orthorhombic copper thiophosphate [Pmn2_1] by r2SCAN+rVV10 -> volume per atom 16.9 Å3/atom [expt.: volume = 17.52 Å³/atom (diffraction)]
Gd(NO3)(OH)2 [P21] by vdW-DF3-opt2 -> lattice parameter along the a axis 6.292 Å, unit-cell edge length b 3.718 Å, lattice parameter c 7.695 Å, interaxial angle β 96.67 degrees
spinel manganese thiochromite by r2SCAN+rVV10 -> longitudinal velocity of sound 6.11 km s⁻¹, v_T 3.12 km s⁻¹, Debye temperature θ_D 394 K
beta-Ti3Au by HSE06, corrected for spin-orbit coupling -> enthalpy of formation -0.38 eV per atom